DFT results

When CsMg3CdAs3 (Pmm2) is calculated with r2SCAN+D3(BJ), the average volume per atom is 26.5 A^3/atom.
We ran CHGNet 0.3.0 (machine-learned potential) on NiFe3O6 (Cmmm) (remark: not the ground state) and found that its average volume per atom is 10.9 A^3/atom.
We ran BEEF-vdW on La12PdAuIn4 (P-62m) (-2.25% biaxial strain in the (0001) plane) and found that its average volume per atom is 32.3 A^3/atom.
When BaLaFeRuO6 (P-42c) is calculated with SevenNet-0 (machine-learned potential), the average volume per atom is 13.0 A^3/atom.
We ran r2SCAN+D3(BJ) on trippkeite (CuAs2O4) (-1.5% biaxial strain in the (110) plane) and found that its average volume per atom is 14.1 A^3/atom. In the lab, unstrained CuAs2O4 (P42/mbc) shows a volume of 14.65 Å³/atom (diffraction).
When ZrNbSnS6 (Cm) is calculated with r2SCAN+D3(BJ), the average volume per atom is 21.8 A^3/atom.
We ran GGA-PBEsol on RePd5 (Cmmm) (-1.2% biaxial strain in the (001) plane) and found that its average volume per atom is 14.3 A^3/atom.
When RbBaP (F-43m) is calculated with GGA-PBEsol, the average volume per atom is 37.9 A^3/atom.
When Ti4Ge2SnPb (P2/m) is calculated with MS0, the average volume per atom is 19.3 A^3/atom.
We ran r2SCAN meta-GGA on CdSnBi2 (Fm-3m) (at 6 GPa) and found that its average volume per atom is 26.1 A^3/atom.
When MoIr3Pt2 (C2/m) is calculated with MACE-MPA-0 (machine-learned potential), the average volume per atom is 14.9 A^3/atom.
We ran HSE06 hybrid DFT on Mg4Bi2N (I4/mmm) and found that its average volume per atom is 20.2 A^3/atom.
When Ti3TaAl2C2 (P-3m1) is calculated with PET-MAD-S 1.6 (machine-learned potential), the average volume per atom is 14.0 A^3/atom.
We ran SevenNet-l3i5 (machine-learned potential) on Li2AgAsI6 (R-3) (at 6 GPa) and found that its average volume per atom is 27.1 A^3/atom.
We ran r2SCAN+D3(BJ) on Te (P21) and found that its average volume per atom is 36.9 A^3/atom. Measurements on Te (P3121) find a volume of 33.94 Å³/atom (diffraction).
When Ti3Sn (Pm-3m) (-1.2% biaxial strain in the (110) plane) is calculated with GGA-PBEsol, the average volume per atom is 17.1 A^3/atom.
When K2VCl3F (Immm) (spins alternating (110) planes) is calculated with r2SCAN meta-GGA, the average volume per atom is 23.3 A^3/atom.
When Sc4PdCu2Ga (R-3m) (+0.5% biaxial strain in the (11-20) plane) is calculated with r2SCAN meta-GGA, the average volume per atom is 17.8 A^3/atom.
When Be2ZnCd2SSe4 (P1) (Cm order with 42% unlike pairs) is calculated with r2SCAN meta-GGA, the average volume per atom is 21.9 A^3/atom.
When BaZnO2 (P3_121) (-1.6% biaxial strain in the (10-10) plane) is calculated with HSE06 hybrid DFT, the average volume per atom is 16.6 A^3/atom. As measured, unstrained BaZnO2 (P3121) has a volume of 17.00 Å³/atom (diffraction).
When Ni3AgIn2Bi (Cm) is calculated with MACE-MPA-0 (machine-learned potential), the average volume per atom is 18.5 A^3/atom.
We ran GGA-PBEsol on Mg3GaSn4 (Pmmm) (+1% biaxial strain in the (001) plane) and found that its average volume per atom is 23.0 A^3/atom.
We ran MACE-MPA-0 (machine-learned potential) on MoCo2NiSi5 (Cm) (-0.5% uniaxial strain along [001]) and found that its average volume per atom is 13.7 A^3/atom.
When Ba3Cu (Cmmm) is calculated with r2SCAN meta-GGA, the average volume per atom is 54.3 A^3/atom.